r²SCAN run on BaThO3 (Pnma) finished: calculated electronic band gap = 3.7 eV
an optimally tuned hybrid with spin-orbit coupling run on příbramite (CuSbSe2) (Pnma) finished: calculated electronic band gap = 1.2 eV [lab value: optical gap = 1.05 eV (orthorhombic, single crystal, solvothermally grown)]
r²SCANh run on CsKNaSb (R3m) finished: calculated electronic band gap = 1.6 eV
r²SCAN run on ScHfOs2Ir6 (Amm2) finished: calculated electronic band gap = 0.0 eV
r²SCAN+rVV10 run on HgAu2TeS (P31) finished: calculated electronic band gap = 2.1 eV
HSE run on PbBiO2I (C2/m) finished: calculated electronic band gap = 2.9 eV [lab value: PbBiO2I (alloy, I4/mmm): band gap = 2.2 eV (absorption edge in diffuse reflectance at ambient pressure)]
r²SCAN run on Cu(NO3)2 (P2_1/c) finished: calculated electronic band gap = 1.6 eV
r²SCAN+rVV10 run on Cs2Sr9Te9 (I4/mmm), spin-unpolarized finished: calculated electronic band gap = 0.0 eV
HSE run on SrLaTiMoO6 (Pc) finished: calculated electronic band gap = 2.0 eV
r²SCANh run on ZnAl2S4 (I-4) finished: calculated electronic band gap = 4.3 eV [lab value: ZnAl2S4 (spinel, Fd-3m): band gap = 3.42 eV]
HSE run on Sc4Zr3S12 (P2/m) finished: calculated electronic band gap = 1.6 eV
GGA-PBE run on NaOH (R-3) finished: calculated electronic band gap = 2.9 eV
r²SCAN+U run on MnO(SO4) (Pnma) finished: calculated electronic band gap = 0.8 eV
r²SCAN run on gamma-CuBr finished: calculated electronic band gap = 0.9 eV [lab value: band gap = 2.91 eV (γ, 298 K, direct)]
HSE run on AgInSn2S6 (P-31m) finished: calculated electronic band gap = 1.5 eV
G0W0 with spin-orbit coupling run on LiAgF4 (C2/c) finished: calculated electronic band gap = 4.9 eV